First-principles data

Ti<sub>2</sub>TaW<sub>5</sub> in C2/m, +4.5% biaxial strain in the (001) plane; hybrid DFT (HSE06); density of states within about 0.2 eV of the Fermi level: 0.626 states/eV per atom; energy relative to the unstrained cell: 56.58 meV/atom; mean in-plane stress, positive in tension: 13.50 GPa
2H-WSe<sub>2</sub>, +2.25% biaxial strain in the (0001) plane, other dimensions held; PET-OMat-S+D3(BJ) (machine-learned potential); energy relative to the unstrained cell: 13.94 meV/atom; mean in-plane stress, positive in tension: 4.745 GPa
ordered AlP<sub>0.25</sub>As<sub>0.75</sub> in Pmm2; hybrid DFT (HSE06); calculated band gap: 2.0 eV
Hf<sub>3</sub>Zr<sub>3</sub>AuSn in R3; optB88-vdW (remark: doubtful: it includes the strain energy of another functional's geometry); energy of formation: -0.3 eV/atom
ScPd2In2 in P-3m1; DFT (PBEsol); volume: 19 Å³/atom
pyrite IrO<sub>2</sub>; rev-vdW-DF2; density of states within about 0.4 eV of the Fermi level: 0.635 states/eV per atom
BS in P-3m1; PBEsol on HSE06 bands+SOC (remark: doubtful); hole mobility at 300 K (mean over directions): 140.0 cm²/(V s); hole mobility at 300 K (along c): 272.5 cm²/(V s)
La<sub>2</sub>Ir<sub>2</sub>Au in Immm; hybrid DFT (HSE06); density of states within about 0.2 eV of the Fermi level: 0.488 states/eV per atom
In2TeS in Pmn21, +1.2% uniaxial strain along [001]; DFT (PBEsol); volume: 27 Å³/atom
B<sub>2</sub>PAs in I-42d, -1.5% uniaxial strain along [110]; r2SCAN+D3(BJ); energy relative to the unstrained cell: 3.300 meV/atom; uniaxial stress, positive in tension: -5.723 GPa
La<sub>4</sub>Sc<sub>2</sub>O<sub>9</sub> in P-3m1; r2SCAN+D3(BJ)-ATM; volume: 15 Å³/atom
TaNiAl in P-6m2; MACE-MPA-0 (machine-learned potential) (remark: without LO-TO splitting); top optical phonon: 340 cm-1
RhPt<sub>3</sub> in I4/mmm; vdW-DF2; density of states within about 0.2 eV of the Fermi level: 2.243 states/eV per atom; mean Fermi velocity: 2.866 10⁵ m/s
Ti<sub>2</sub>NbCu in Fm-3m; OFR2; energy of formation: 0.0 eV/atom
ordered In<sub>0.25</sub>Al<sub>0.75</sub>Sb in Pmm2, +0.8% uniaxial strain along [100]; PBEsol+D3; calculated band gap: 1.0 eV
SrSi2-type BaSi<sub>2</sub>, -1% biaxial strain in the (111) plane; DFT (PBEsol); volume: 24 Å³/atom; vs experimental value: unstrained BaSi2 (P-3m1): volume = 25.20 Å³/atom (diffraction)
ScNb<sub>2</sub>B<sub>4</sub> in Immm; DFT (r2SCAN); phonon-limited resistivity at 300 K: 11 μΩ cm
AgCu<sub>2</sub>Sn<sub>2</sub> in P-6m2; AM05; energy of formation: 0.2 eV/atom
Ag<sub>2</sub>SiTe<sub>3</sub> in Cmc2<sub>1</sub>; PET-OMat-S (machine-learned potential); shear modulus (Hill average): 12.76 GPa; Young's modulus (Hill average): 34.42 GPa; Poisson's ratio (Hill average): 0.348; longitudinal speed of sound in a polycrystal: 3.146 km/s; transverse speed of sound in a polycrystal: 1.518 km/s; elastic Debye temperature: 161.2 K
Ag<sub>2</sub>AsGaO<sub>4</sub> in P-3m1; MACE-MPA-0 (machine-learned potential); bulk modulus: 111 GPa
CaLaNi<sub>2</sub>As<sub>2</sub> in P-3m1; DFT (PBEsol); elastic constant C33: 111.7 GPa; elastic constant C44: 44.81 GPa; Drude plasma energy (mean over directions): 3.317 eV; Drude plasma energy (in the basal plane): 4.039 eV; Drude plasma energy (along c): 0.616 eV; resistivity times mean free path, ρλ (mean over directions): 24.63 10⁻¹⁶ Ω m²
Y<sub>2</sub>HfIn<sub>3</sub> in P4/mmm; DFT (PBEsol); density of states within about 0.2 eV of the Fermi level: 0.874 states/eV per atom; shear modulus (Hill average): 38.23 GPa; Young's modulus (Hill average): 98.18 GPa; elastic constant C11: 104.8 GPa; elastic constant C12: 51.89 GPa; elastic constant C13: 65.18 GPa
KSrP in F-43m; DFT (r2SCAN); lattice constant a: 7.410 Å; density: 2.574 g/cm³; mean distance to the nearest neighbour: 3.209 Å
chalcostibite CuSbS<sub>2</sub> in Pnma, -0.8% biaxial strain in the (001) plane; DFT (PBEsol); volume: 20 Å³/atom; vs experimental value: unstrained CuSbS2 (Pnma): volume = 20.70 Å³/atom (diffraction)
MgHg<sub>3</sub>SeTe<sub>2</sub>S in Pm; DFT (r2SCAN); volume: 31 Å³/atom
ordered InI<sub>0.5</sub>Br<sub>0.5</sub> in P-1; r2SCAN+D3(BJ) (remark: doubtful: it relaxed to a cell whose proportions differ from the given one's by over 8%); energy of formation: -0.7 eV/atom
AlInO<sub>2</sub>Cl<sub>2</sub> in Pmm2; DD-RSH-CAM; calculated band gap: 6.6 eV
KGaS<sub>2</sub> in I4/mcm; DFT (r2SCAN); volume: 23 Å³/atom
Nb<sub>5</sub>Mo in Cmmm; hybrid DFT (HSE06); density of states within about 0.4 eV of the Fermi level: 0.879 states/eV per atom; highest zone-centre vibration of the computed cell: 244.5 cm⁻¹
SrMnIrAs<sub>2</sub> in F222; hybrid DFT (HSE06) (remark: doubtful: it relaxed to a cell whose proportions differ from the given one's by over 8%); density of states within about 0.4 eV of the Fermi level: 0.307 states/eV per atom; largest spin moment on one atom: 4.057 μB
SrPbHf<sub>2</sub>S<sub>4</sub>O<sub>2</sub> in Imm2; DD-r2SCANH; calculated band gap: 2.5 eV
Fe<sub>6</sub>Ir<sub>2</sub>RhAu<sub>3</sub> in C2/m; hybrid DFT (HSE06); energy of formation: -0.2 eV/atom